First-principles data

MnNiZnO4 (P4_322), temperature: 300, grain: 20 by Boltzmann equation in PET-OMat, on a structure that the potential relaxed and DFT didn't -> average κL at 300 K (MLIP, BTE) 20.49 W m-1 K-1, highest principal lattice thermal conductivity at 300 K from the Peierls–Boltzmann equation with a machine-learned force field 21.73 W m-1 K-1, lattice thermal conductivity along the least conductive direction at 300 K (BTE, machine-learned potential) 19.87 W m-1 K-1, max-to-min anisotropy ratio of the phonon thermal conductivity at 300 K from BTE calculations with a machine-learned force field 1.09, MLIP-BTE average κ_lat at 300 K with no isotope scattering 20.91 W m-1 K-1, avg. phonon linewidth/frequency (300 K, BTE, ML potential) 0.99 %
β-B2O3, temperature: 300 by Boltzmann equation in PET-MAD, on a structure that the potential relaxed and DFT didn't -> average κL at 300 K (MLIP, BTE) 102.57 W m-1 K-1, highest principal lattice thermal conductivity at 300 K from the Peierls–Boltzmann equation with a machine-learned force field 111.18 W m-1 K-1, lattice thermal conductivity along the least conductive direction at 300 K (BTE, machine-learned potential) 92.04 W m-1 K-1, max-to-min anisotropy ratio of the phonon thermal conductivity at 300 K from BTE calculations with a machine-learned force field 1.21, MLIP-BTE average κ_lat at 300 K with no isotope scattering 105.21 W m-1 K-1, avg. phonon linewidth/frequency (300 K, BTE, ML potential) 0.36 % [lab value: B2O3 (amorphous): thermal conductivity 0.58 W/(m K) (300 K)]
In2GeTe (I-42d), temperature: 300 by Boltzmann equation in PET-MAD, on a structure that the potential relaxed and DFT didn't -> average κL at 300 K (MLIP, BTE) 4.76 W m-1 K-1, highest principal lattice thermal conductivity at 300 K from the Peierls–Boltzmann equation with a machine-learned force field 4.93 W m-1 K-1, lattice thermal conductivity along the least conductive direction at 300 K (BTE, machine-learned potential) 4.42 W m-1 K-1, max-to-min anisotropy ratio of the phonon thermal conductivity at 300 K from BTE calculations with a machine-learned force field 1.12, MLIP-BTE average κ_lat at 300 K with no isotope scattering 4.81 W m-1 K-1, avg. phonon linewidth/frequency (300 K, BTE, ML potential) 1.10 %
GeO2 (P4_2/mnm), temperature: 300, grain: 20 by Boltzmann equation in PET-MAD, on a structure that the potential relaxed and DFT didn't -> average κL at 300 K (MLIP, BTE) 44.18 W m-1 K-1, highest principal lattice thermal conductivity at 300 K from the Peierls–Boltzmann equation with a machine-learned force field 58.27 W m-1 K-1, lattice thermal conductivity along the least conductive direction at 300 K (BTE, machine-learned potential) 37.14 W m-1 K-1, max-to-min anisotropy ratio of the phonon thermal conductivity at 300 K from BTE calculations with a machine-learned force field 1.57, MLIP-BTE average κ_lat at 300 K with no isotope scattering 46.61 W m-1 K-1, avg. phonon linewidth/frequency (300 K, BTE, ML potential) 0.87 % [lab value: GeO2 (P42/mnm): thermal conductivity 52.9 W/(m K) (film, 1100 nm, along c, 300 K, time-domain thermoreflectance)]
chalcopyrite CdSiAs2 (I-42d), temperature: 300 by Boltzmann equation in PET-MAD, on a structure that the potential relaxed and DFT didn't -> average κL at 300 K (MLIP, BTE) 8.66 W m-1 K-1, highest principal lattice thermal conductivity at 300 K from the Peierls–Boltzmann equation with a machine-learned force field 8.84 W m-1 K-1, lattice thermal conductivity along the least conductive direction at 300 K (BTE, machine-learned potential) 8.29 W m-1 K-1, max-to-min anisotropy ratio of the phonon thermal conductivity at 300 K from BTE calculations with a machine-learned force field 1.07, MLIP-BTE average κ_lat at 300 K with no isotope scattering 8.79 W m-1 K-1, avg. phonon linewidth/frequency (300 K, BTE, ML potential) 0.90 %
ordered AlSb0.5As0.5 (I-42d), temperature: 300 by Boltzmann equation in PET-MAD, on a structure that the potential relaxed and DFT didn't -> average κL at 300 K (MLIP, BTE) 32.16 W m-1 K-1, highest principal lattice thermal conductivity at 300 K from the Peierls–Boltzmann equation with a machine-learned force field 32.87 W m-1 K-1, lattice thermal conductivity along the least conductive direction at 300 K (BTE, machine-learned potential) 30.73 W m-1 K-1, max-to-min anisotropy ratio of the phonon thermal conductivity at 300 K from BTE calculations with a machine-learned force field 1.07, MLIP-BTE average κ_lat at 300 K with no isotope scattering 32.67 W m-1 K-1, avg. phonon linewidth/frequency (300 K, BTE, ML potential) 0.29 %
BeAg2SiTe4 (I-4), temperature: 300 by Boltzmann equation in PET-OMAD, on a structure that the potential relaxed and DFT didn't -> average κL at 300 K (MLIP, BTE) 1.78 W m-1 K-1, highest principal lattice thermal conductivity at 300 K from the Peierls–Boltzmann equation with a machine-learned force field 1.85 W m-1 K-1, lattice thermal conductivity along the least conductive direction at 300 K (BTE, machine-learned potential) 1.66 W m-1 K-1, max-to-min anisotropy ratio of the phonon thermal conductivity at 300 K from BTE calculations with a machine-learned force field 1.11, MLIP-BTE average κ_lat at 300 K with no isotope scattering 1.80 W m-1 K-1, avg. phonon linewidth/frequency (300 K, BTE, ML potential) 2.54 %
Al2MgGeN4 (Pmn2_1), temperature: 300 by Boltzmann equation in PET-MAD, on a structure that the potential relaxed and DFT didn't -> average κL at 300 K (MLIP, BTE) 85.69 W m-1 K-1, highest principal lattice thermal conductivity at 300 K from the Peierls–Boltzmann equation with a machine-learned force field 87.65 W m-1 K-1, lattice thermal conductivity along the least conductive direction at 300 K (BTE, machine-learned potential) 83.90 W m-1 K-1, max-to-min anisotropy ratio of the phonon thermal conductivity at 300 K from BTE calculations with a machine-learned force field 1.04, MLIP-BTE average κ_lat at 300 K with no isotope scattering 93.55 W m-1 K-1, avg. phonon linewidth/frequency (300 K, BTE, ML potential) 0.30 %
AlSiTe (R-3m), temperature: 300 by Boltzmann equation in PET-MAD, on a structure that the potential relaxed and DFT didn't -> average κL at 300 K (MLIP, BTE) 25.49 W m-1 K-1, highest principal lattice thermal conductivity at 300 K from the Peierls–Boltzmann equation with a machine-learned force field 36.83 W m-1 K-1, lattice thermal conductivity along the least conductive direction at 300 K (BTE, machine-learned potential) 2.82 W m-1 K-1, max-to-min anisotropy ratio of the phonon thermal conductivity at 300 K from BTE calculations with a machine-learned force field 13.08, MLIP-BTE average κ_lat at 300 K with no isotope scattering 28.84 W m-1 K-1, avg. phonon linewidth/frequency (300 K, BTE, ML potential) 0.45 %
orthorhombic SnZnN2 (Pna2_1), temperature: 300 by Boltzmann equation in PET-MAD, on a structure that the potential relaxed and DFT didn't -> average κL at 300 K (MLIP, BTE) 48.05 W m-1 K-1, highest principal lattice thermal conductivity at 300 K from the Peierls–Boltzmann equation with a machine-learned force field 51.43 W m-1 K-1, lattice thermal conductivity along the least conductive direction at 300 K (BTE, machine-learned potential) 44.05 W m-1 K-1, max-to-min anisotropy ratio of the phonon thermal conductivity at 300 K from BTE calculations with a machine-learned force field 1.17, MLIP-BTE average κ_lat at 300 K with no isotope scattering 55.48 W m-1 K-1, avg. phonon linewidth/frequency (300 K, BTE, ML potential) 0.45 %
TaCu3Se4 (P-43m), temperature: 300 by Boltzmann equation in PET-MAD, on a structure that the potential relaxed and DFT didn't -> average κL at 300 K (MLIP, BTE) 5.84 W m-1 K-1, highest principal lattice thermal conductivity at 300 K from the Peierls–Boltzmann equation with a machine-learned force field 5.84 W m-1 K-1, lattice thermal conductivity along the least conductive direction at 300 K (BTE, machine-learned potential) 5.84 W m-1 K-1, max-to-min anisotropy ratio of the phonon thermal conductivity at 300 K from BTE calculations with a machine-learned force field 1.00, MLIP-BTE average κ_lat at 300 K with no isotope scattering 5.89 W m-1 K-1, avg. phonon linewidth/frequency (300 K, BTE, ML potential) 2.56 %
Al2Zn3P2S3 (C2), temperature: 300, grain: 20 by Boltzmann equation in PET-MAD, on a structure that the potential relaxed and DFT didn't -> average κL at 300 K (MLIP, BTE) 13.20 W m-1 K-1, highest principal lattice thermal conductivity at 300 K from the Peierls–Boltzmann equation with a machine-learned force field 14.58 W m-1 K-1, lattice thermal conductivity along the least conductive direction at 300 K (BTE, machine-learned potential) 12.28 W m-1 K-1, max-to-min anisotropy ratio of the phonon thermal conductivity at 300 K from BTE calculations with a machine-learned force field 1.19, MLIP-BTE average κ_lat at 300 K with no isotope scattering 13.48 W m-1 K-1, avg. phonon linewidth/frequency (300 K, BTE, ML potential) 1.16 %
ZnMgTeSe (R3m), temperature: 300 by Boltzmann equation in PET-MAD, on a structure that the potential relaxed and DFT didn't -> average κL at 300 K (MLIP, BTE) 15.48 W m-1 K-1, highest principal lattice thermal conductivity at 300 K from the Peierls–Boltzmann equation with a machine-learned force field 16.51 W m-1 K-1, lattice thermal conductivity along the least conductive direction at 300 K (BTE, machine-learned potential) 13.42 W m-1 K-1, max-to-min anisotropy ratio of the phonon thermal conductivity at 300 K from BTE calculations with a machine-learned force field 1.23, MLIP-BTE average κ_lat at 300 K with no isotope scattering 16.34 W m-1 K-1, avg. phonon linewidth/frequency (300 K, BTE, ML potential) 0.74 %
LaZnPO (P4/nmm), temperature: 300 by Boltzmann equation in PET-MAD, on a structure that the potential relaxed and DFT didn't -> average κL at 300 K (MLIP, BTE) 8.33 W m-1 K-1, highest principal lattice thermal conductivity at 300 K from the Peierls–Boltzmann equation with a machine-learned force field 10.52 W m-1 K-1, lattice thermal conductivity along the least conductive direction at 300 K (BTE, machine-learned potential) 3.96 W m-1 K-1, max-to-min anisotropy ratio of the phonon thermal conductivity at 300 K from BTE calculations with a machine-learned force field 2.66, MLIP-BTE average κ_lat at 300 K with no isotope scattering 8.47 W m-1 K-1, avg. phonon linewidth/frequency (300 K, BTE, ML potential) 1.81 %
NiSnBr6 (P-31c), temperature: 300 by Boltzmann equation in PET-OMat, on a structure that the potential relaxed and DFT didn't (remark: without scattering by spins) -> average κL at 300 K (MLIP, BTE) 2.34 W m-1 K-1, highest principal lattice thermal conductivity at 300 K from the Peierls–Boltzmann equation with a machine-learned force field 3.46 W m-1 K-1, MLIP-BTE average κ_lat at 300 K with no isotope scattering 2.35 W m-1 K-1
V2Cu3O8 (P-1), temperature: 300 by Boltzmann equation in PET-OMat, on a structure that the potential relaxed and DFT didn't -> average κL at 300 K (MLIP, BTE) 4.94 W m-1 K-1, MLIP-BTE average κ_lat at 300 K with no isotope scattering 4.96 W m-1 K-1, avg. phonon linewidth/frequency (300 K, BTE, ML potential) 2.39 %, wave-like tunneling fraction of κL at 300 K from the Boltzmann transport equation with a machine learning potential 7.26 %, fraction of the scattering of heat-carrying phonons arising from four-phonon (4ph) processes at 300 K in a Boltzmann transport calculation with a machine learning interatomic potential (MLIP) 9.4 %, MFP below which phonons contribute 50% of κ_lat at 300 K (ML potential, BTE) 23.8 nm
Mn3Ca2O8 (C2/m), temperature: 300 by Boltzmann equation in PET-OMat, on a structure that the potential relaxed and DFT didn't -> average κL at 300 K (MLIP, BTE) 13.29 W m-1 K-1, highest principal lattice thermal conductivity at 300 K from the Peierls–Boltzmann equation with a machine-learned force field 16.06 W m-1 K-1, lattice thermal conductivity along the least conductive direction at 300 K (BTE, machine-learned potential) 8.86 W m-1 K-1, max-to-min anisotropy ratio of the phonon thermal conductivity at 300 K from BTE calculations with a machine-learned force field 1.81, MLIP-BTE average κ_lat at 300 K with no isotope scattering 13.39 W m-1 K-1, avg. phonon linewidth/frequency (300 K, BTE, ML potential) 0.92 %
Mg4GeSi (R-3m), temperature: 300 by Boltzmann equation in PET-MAD, on a structure that the potential relaxed and DFT didn't -> average κL at 300 K (MLIP, BTE) 6.59 W m-1 K-1, highest principal lattice thermal conductivity at 300 K from the Peierls–Boltzmann equation with a machine-learned force field 6.80 W m-1 K-1, lattice thermal conductivity along the least conductive direction at 300 K (BTE, machine-learned potential) 6.18 W m-1 K-1, max-to-min anisotropy ratio of the phonon thermal conductivity at 300 K from BTE calculations with a machine-learned force field 1.10, MLIP-BTE average κ_lat at 300 K with no isotope scattering 6.88 W m-1 K-1, avg. phonon linewidth/frequency (300 K, BTE, ML potential) 1.49 %
MgAl2O4 spinel (Fd-3m), temperature: 300 by Boltzmann equation in PET-MAD, on a structure that the potential relaxed and DFT didn't -> average κL at 300 K (MLIP, BTE) 33.57 W m-1 K-1, highest principal lattice thermal conductivity at 300 K from the Peierls–Boltzmann equation with a machine-learned force field 33.57 W m-1 K-1, lattice thermal conductivity along the least conductive direction at 300 K (BTE, machine-learned potential) 33.57 W m-1 K-1, max-to-min anisotropy ratio of the phonon thermal conductivity at 300 K from BTE calculations with a machine-learned force field 1.00, MLIP-BTE average κ_lat at 300 K with no isotope scattering 34.02 W m-1 K-1, avg. phonon linewidth/frequency (300 K, BTE, ML potential) 0.79 % [lab value: thermal conductivity 23 W/(m K) (single crystal, 303 K, digitized by NIST from a figure with several data sets)]
ZrS2 (P-3m1), temperature: 300 by Boltzmann equation in PET-MAD, on a structure that the potential relaxed and DFT didn't -> average κL at 300 K (MLIP, BTE) 9.80 W m-1 K-1, MLIP-BTE average κ_lat at 300 K with no isotope scattering 9.96 W m-1 K-1, avg. phonon linewidth/frequency (300 K, BTE, ML potential) 3.56 %, wave-like tunneling fraction of κL at 300 K from the Boltzmann transport equation with a machine learning potential 0.96 %, fraction of the scattering of heat-carrying phonons arising from four-phonon (4ph) processes at 300 K in a Boltzmann transport calculation with a machine learning interatomic potential (MLIP) 10.0 %, MFP below which phonons contribute 50% of κ_lat at 300 K (ML potential, BTE) 46.4 nm [lab value: thermal conductivity 2.22 W/(m K)]
AlCa3N3 (P2_1/c), temperature: 300, grain: 20 by Boltzmann equation in PET-MAD, on a structure that the potential relaxed and DFT didn't -> average κL at 300 K (MLIP, BTE) 3.18 W m-1 K-1, highest principal lattice thermal conductivity at 300 K from the Peierls–Boltzmann equation with a machine-learned force field 3.55 W m-1 K-1, lattice thermal conductivity along the least conductive direction at 300 K (BTE, machine-learned potential) 2.78 W m-1 K-1, max-to-min anisotropy ratio of the phonon thermal conductivity at 300 K from BTE calculations with a machine-learned force field 1.28, MLIP-BTE average κ_lat at 300 K with no isotope scattering 3.20 W m-1 K-1, avg. phonon linewidth/frequency (300 K, BTE, ML potential) 2.59 %
ordered Mg0.8Cd0.2Se (R3m), temperature: 300 by Boltzmann equation in PET-MAD, on a structure that the potential relaxed and DFT didn't -> average κL at 300 K (MLIP, BTE) 9.32 W m-1 K-1, highest principal lattice thermal conductivity at 300 K from the Peierls–Boltzmann equation with a machine-learned force field 11.32 W m-1 K-1, lattice thermal conductivity along the least conductive direction at 300 K (BTE, machine-learned potential) 5.31 W m-1 K-1, max-to-min anisotropy ratio of the phonon thermal conductivity at 300 K from BTE calculations with a machine-learned force field 2.13, MLIP-BTE average κ_lat at 300 K with no isotope scattering 9.98 W m-1 K-1, avg. phonon linewidth/frequency (300 K, BTE, ML potential) 0.99 %
FeSi-type RuSi (P213), temperature: 300 by Boltzmann equation in PET-MAD, on a structure that the potential relaxed and DFT didn't -> average κL at 300 K (MLIP, BTE) 8.34 W m-1 K-1, highest principal lattice thermal conductivity at 300 K from the Peierls–Boltzmann equation with a machine-learned force field 8.34 W m-1 K-1, lattice thermal conductivity along the least conductive direction at 300 K (BTE, machine-learned potential) 8.34 W m-1 K-1, max-to-min anisotropy ratio of the phonon thermal conductivity at 300 K from BTE calculations with a machine-learned force field 1.00, MLIP-BTE average κ_lat at 300 K with no isotope scattering 8.52 W m-1 K-1, avg. phonon linewidth/frequency (300 K, BTE, ML potential) 1.13 %
VMg4O5 (C2/m), temperature: 300 by Boltzmann equation in PET-OMat, on a structure that the potential relaxed and DFT didn't (remark: without scattering by spins) -> average κL at 300 K (MLIP, BTE) 20.34 W m-1 K-1, highest principal lattice thermal conductivity at 300 K from the Peierls–Boltzmann equation with a machine-learned force field 25.17 W m-1 K-1, lattice thermal conductivity along the least conductive direction at 300 K (BTE, machine-learned potential) 15.55 W m-1 K-1, max-to-min anisotropy ratio of the phonon thermal conductivity at 300 K from BTE calculations with a machine-learned force field 1.62, MLIP-BTE average κ_lat at 300 K with no isotope scattering 21.25 W m-1 K-1, a-axis lattice thermal conductivity at 300 K (BTE, machine-learned potential) 19.88 W m-1 K-1